First-principles data

Formula & Space group & Case & Functional & Remark & Result & observed \\
\hline
RuPt2Al4 & R-3m, rhombohedral & -2% uniaxial deformation along [0001] & DFT-r2SCAN & - & mean transverse strain 0.525 % & - \\
Si3C & P3m1, trigonal & pressurized to 9 GPa & DFT-PBEsol & - & volume 13 Å³ per atom & - \\
SnGe & P3m1 & - & revTPSS & - & calculated band gap 0.0 eV & - \\
FrFeF6 & R-3 & on the lattice of FrOsF6 & HISS & - & calculated band gap 5.0 eV & - \\
TiCoIrAl & Pmmm, orthorhombic & in the TiCoNiAl lattice & DFT-PBEsol & - & mean distance to the nearest neighbour 2.481 Å; mean distance from the Ir site to its 14 nearest neighbours 2.677 Å & - \\
CsRbCaH4 & I4mm, tetragonal & - & AFQMC & - & cohesive energy 2.257 eV/atom & - \\
PtCdF6 & R-3, rhombohedral & - & DFT-r2SCAN & without LO-TO splitting & top optical phonon 613 cm⁻¹ & - \\
BeGePAs & Cc, monoclinic & - & HSEsol+SOC & - & elastic Debye temperature 491.3 K & - \\
Si3Se4 & Pbam & - & MS2 & - & calculated band gap 0.0 eV & - \\
chalcopyrite copper gallium diselenide & - & +2.25% isotropic strain within the (110) plane & HSEsol & - & volume 22 Å³ per atom & unstrained CuGaSe2 (I-42d): volume 21.76 Å³/atom (293 K, diffraction) \\
Cu6Zn2N & P4/mmm, tetragonal & - & SevenNet-0 (machine-learned potential) & - & elastic constant C44 10.25 GPa; Poisson's ratio (Hill average) 0.417; longitudinal speed of sound in a polycrystal 4.091 km/s; transverse speed of sound in a polycrystal 1.540 km/s; elastic Debye temperature 226.9 K & - \\
MgCd2F6 & P-31m, trigonal & - & DFT-HSE06 & - & calculated smallest direct gap 6.273 eV & - \\
In4LiI5 & R-3m & - & DFT-PBEsol & - & volume 37 Å³ per atom & - \\
Hf2Ge & I4/mcm, tetragonal & - & DFT-PBEsol & - & resistivity times mean free path, ρλ (along c) 10.03 10⁻¹⁶ Ω m² & - \\
Pb3Sc4O9 & R-3, rhombohedral & - & MACE-MPA-0 (machine-learned potential) & - & volume 14 Å³ per atom & - \\
Nb5Ga & P2/m, monoclinic & -1.5% uniaxial deformation along [100] & DFT-PBEsol & doubtful: it relaxed to a cell whose proportions differ from the given one's by over 8% & calculated band gap 0.0 eV & - \\